Within DFT (LDA), Ba<sub>3</sub>GeN [Pm-3m] is found to have a theoretical VBM–CBM gap of 0.0 eV.
Within DFT-PBEsol, half-Heusler TaFeSb (remark: without LO-TO splitting) is found to have a highest-frequency Γ mode without LO–TO splitting of 278 cm⁻¹.
Within PET-OMat-S (machine-learned potential), ordered MgS<sub>0.25</sub>Te<sub>0.75</sub> [Pmn2<sub>1</sub>] is found to have a mean atomic volume of 31 Å^3/atom.
Within DFT-r2SCAN, tetragonal LaVO<sub>4</sub> [I4<sub>1</sub>/amd] (pressurized to 3 GPa) (remark: without LO-TO splitting) is found to have a highest-frequency Γ mode without LO–TO splitting of 901 cm⁻¹. As measured, LaVO4 (monazite, P21/c) at ambient pressure has a highest zone-centre phonon of 881 cm⁻¹ (infrared).
Within PET-OMAD-S (machine-learned potential), BaAl<sub>2</sub>SiSn [P3m1] is found to have a frequency of the lowest Γ-point optical mode (negative values denote imaginary frequencies) of 53.61 cm⁻¹.
Al<sub>3</sub>AsSb<sub>2</sub> [I-4m2] (ε_[001] = -1.5%, uniaxial) was studied in DFT-r2SCAN (remark: without LO-TO splitting), where its highest-frequency Γ mode without LO–TO splitting equals 357 cm⁻¹.
Within DFT-PBEsol, HfZrC [P3m1] is found to have an orientation-averaged ρλ product of 16.70 10⁻¹⁶ Ω m², a basal-plane ρλ of 13.43 10⁻¹⁶ Ω m², a ρ × λ parallel to the c axis of 32.51 10⁻¹⁶ Ω m², a Poisson's ratio (Voigt–Reuss–Hill average) of 0.298, a polycrystalline longitudinal sound velocity of 4.749 km/s and a v<sub>t</sub> (polycrystal) of 2.546 km/s.
Within DFT-HSE06, V2MnRu3 [P4/mmm] (remark: not the ground state) is found to have a magnetic moment per atom of 0.8 μ_B/atom.